r²SCAN+rVV10 predicts that LiTlSe2 [I-42d, no. 122] has an average volume per atom of 27 Å^3/atom.
r2SCAN predicts that alpha-Ca2SiO4 [P-3m1, no. 164] has an average volume per atom of 13 Å^3/atom. Experimentally, Ca2SiO4 (P21/c) has a volume of 12.38 Å³/atom (diffraction).
r2SCAN gives LaNiSiH [P4/nmm, no. 129] an average volume per atom of 16 Å^3/atom.
r²SCAN+U predicts that Na5Fe3O8 [C2/m] has an average volume per atom of 11 Å^3/atom.
PBE gives Li2ZrSe3 [P63/mcm, no. 193] an average volume per atom of 21 Å^3/atom.
r2SCAN gives CsAs3F10 [P21/m, no. 11] an average volume per atom of 18 Å^3/atom.
r2SCAN predicts that InOsO4 [P21212, no. 18] has an average volume per atom of 12 Å^3/atom.
r2SCAN gives Mn2CoGa [F-43m] an average volume per atom of 13 Å^3/atom.
HSE06 predicts that Ti2SiO6 [C222, no. 21] has an average volume per atom of 17 Å^3/atom.
r2SCAN gives SrY2O4 [Cmcm, no. 63] an average volume per atom of 15 Å^3/atom. In the lab, SrY2O4 (Pnma) shows a volume of 14.58 Å³/atom (diffraction).
r²SCAN+U predicts that LiVO2 [I41/amd] has an average volume per atom of 9 Å^3/atom.
PBE predicts that RhPd8Al [Cmmm, no. 65] has an average volume per atom of 15 Å^3/atom.
r²SCAN+U gives KFePdF6 [Pmma, no. 51] an average volume per atom of 15 Å^3/atom.
r²SCAN+U+rVV10 gives Zn2FeOCl5 [Pmm2, no. 25] an average volume per atom of 21 Å^3/atom.
r2SCAN predicts that Sr2Mg2ON2 [R-3m, no. 166] has an average volume per atom of 15 Å^3/atom.
PBE gives GdO2H [R-3m, no. 166] an average volume per atom of 13 Å^3/atom.